At the PBEsol level, Mn1 O6 Sb2 in P3̄1m shows a largest atomic spin magnetic moment of 4.478 μ_B. In experiments on Mn1 O6 Sb2 (P321), the ordered moment is 4.12 μB (for Mn, 6 K, neutron powder diffraction). At the PBEsol level, BaAg2TlSe4 in I-42m shows a formation energy from the elements of -0.61 eV/atom. According to HSE06, fct CoPt has a near-Fermi-level density of states (DOS, window half-width ≈ 0.2 eV) of 0.420 states/eV per atom, a spin polarization near the Fermi level of -45.86 % and a largest atomic spin magnetic moment of 2.352 μ_B. Experimentally, it has an ordered moment of 1.7 μB (for Co, on a powder). According to r²SCAN+D3(BJ), Nb2 Pt1 S10 Sn2 in P3̄m1 (under an applied pressure of 6 GPa) has a V/N of 18.6 Å³/atom.